Computed values

| compound | space group | system | method | V/N [Å³ per atom] | lab value |
|---|---|---|---|---|---|
| Ba3Cu2AgO6 | C2/m | - | HSE06 | 15.7 | - |
| cubic SrF2 | - | - | HSE06 | 16.4 | volume = 15.54 Å³/atom (diffraction) |
| Ca2LaInN | #123 | - | PBEsol | 24.2 | - |
| CsLiWO4 | #82 | - | LDA | 18.3 | - |
| LaYV2O8 | #119 | - | M06-SX | 14.2 | - |
| TiRuAl | #63 | - | r2SCAN+SOC | 15.2 | - |
| ordered Ge0.5Sn0.5S0.25Se0.75 | #25 | - | MACE-MPA-0 (machine-learned potential) | 25.0 | - |
| Al3PAs2 | #44 | +1.5% biaxial strain in the (001) plane | GFN1-xTB (tight binding) | 21.8 | - |